Simulation summary

Si₂CGe (P3m1), at 2 GPa / rev-vdW-DF2 / electronic density of states near the Fermi level (within about 0.2 eV): 0.256 states/eV per atom / mean Fermi speed: 5.750 10⁵ m/s
C40 NbSi2 (P6422), -2.4% biaxial strain in the (0001) plane / MACE-MPA-0 (machine-learned potential) / atomic volume: 14.2 Å3/atom; vs measured: unstrained NbSi2 (P6222): volume 14.60 Å³/atom (diffraction)
GaAlAsSb (P3m1), -2% biaxial strain in the (0001) plane / PET-OMAD-S (machine-learned potential) / lowest zone-centre optic mode frequency (negative when imaginary): 50.16 cm-1
LuScTa₂O₈ (lutetium scandium tantalum oxide) (P2) / DFT-PBEsol / θ_D^el: 411.0 K
Na2Au2SeTe (P4mm) / DFT (LDA) / atomic volume: 21.8 Å3/atom
ordered W₀.₅Mo₀.₅O₂, sheet / DFT-PBE / electron affinity (EA): 5.42 eV
MoWSe₂Te₂ (P2₁/m), -1.6% biaxial strain in the (001) plane / DFT-PBE / electronic density of states near the Fermi level (within about 0.4 eV): 0.310 states/eV per atom
Ti₃TaO₈ (titanium tantalum oxide) (P2/m) / MACE-MPA-0 (machine-learned potential) / atomic volume: 11.1 Å3/atom